{"compound": "Co2AgCu", "space_group": "R3m", "system": "(11-20) surface, 7.8 Å film", "method": "vdW-DF-cx", "work function [eV]": 4.41}
{"compound": "Hf4NiAl (101) surface", "space_group": "P4/mcc", "system": "8.1 Å film", "method": "SOGGA", "work function [eV]": 3.75}
{"compound": "MnFeB2 (010) surface", "space_group": "Amm2", "system": "7.2 Å film", "method": "DFT (PBEsol)", "work function [eV]": 4.70}
{"compound": "LaZn3Si", "space_group": "I4mm", "system": "(100) surface, 8.3 Å film", "method": "DFT (r2SCAN)", "surface energy [J/m²]": 1.27}
{"compound": "Ag2In2TeS3", "space_group": "C2", "method": "DFT (PBEsol)", "volume [Å³ per atom]": 25.9}
{"compound": "La2Ir4RhGe3", "space_group": "P-4m2", "system": "neutral antisite La on the Ir sublattice (site 3 of 3), 30-atom cell", "method": "DFT (r2SCAN)", "density of states within about 0.4 eV of the Fermi level [states/eV per atom]": 0.537}
{"compound": "La4BiAs2", "space_group": "P2_1/m", "system": "As-site Al, 1 in 8", "method": "hybrid DFT (HSE06)", "density of states within about 0.4 eV of the Fermi level [states/eV per atom]": 0.616}
{"compound": "GeBi4Te7", "space_group": "P-3m1", "method": "hybrid DFT (HSE06)", "theoretical widest gap near the Fermi level [eV]": 0.961, "theoretical gap between filled and empty levels [eV]": 0.961, "observed": "band gap 0.22 eV (0 K, intrinsic conductivity against temperature)"}